Simulation summary

r2SCAN gives ordered Ge$_{0.5}$Si$_{0.5}$O$_{2}$ [C222$_{1}$, orthorhombic] a cell volume per atom of 14.3 A^3/atom.

When Ni3S2 (R32) is measured, the volume is 13.60 Å³/atom (diffraction). PBE gives rhombohedral Ni$_{3}$S$_{2}$ a cell volume per atom of 13.5 A^3/atom.

Experiment gives CeO2 (Fm-3m) a volume of 13.18 Å³/atom (298 K, diffraction). RPBE predicts that ceria (CeO$_{2}$) [Fm$\bar{3}$m, cubic] has a cell volume per atom of 13.9 A^3/atom.

SevenNet-l3i5 (machine-learned potential) predicts that chalcopyrite In$_{0.5}$Ga$_{0.5}$P has a cell volume per atom of 23.5 A^3/atom.

GFN1-xTB (tight binding) predicts that In$_{2}$GaP$_{2}$As [I$\bar{4}$m2, tetragonal] has a cell volume per atom of 25.2 A^3/atom.

Experiment gives PbAl2O4 (Ama2) a volume of 14.14 Å³/atom (diffraction). PBEsol predicts that PbAl$_{2}$O$_{4}$ [Ama2, orthorhombic] has a cell volume per atom of 14.2 A^3/atom.

GFN1-xTB (tight binding) predicts that SnPbC$_{2}$Si$_{12}$ [R3m, rhombohedral] has a cell volume per atom of 20.2 A^3/atom.

r2SCAN gives Pt$_{2}$BiSn [P$\bar{6}$m2, hexagonal] a cell volume per atom of 21.6 A^3/atom.

PBE predicts that ordered Hf$_{0.5}$Zr$_{0.5}$N [P4/mmm, tetragonal] has a cell volume per atom of 11.9 A^3/atom.

Experimentally, CdSe (P63mc) has a volume of 28.05 Å³/atom (diffraction). PBE+D3(BJ) predicts that hexagonal CdSe has a cell volume per atom of 29.2 A^3/atom.

PET-OMat-S (machine-learned potential) gives ordered Sn$_{0.125}$Si$_{0.375}$Ge$_{0.5}$ [P$\bar{4}$3m, cubic] a cell volume per atom of 23.7 A^3/atom.

In the lab, Ga2O3 (C2/m) shows a volume of 10.44 Å³/atom (273 K, diffraction). CHGNet 0.3.0 (machine-learned potential) predicts that beta-Ga$_{2}$O$_{3}$ [C2/m, monoclinic] has a cell volume per atom of 11.0 A^3/atom.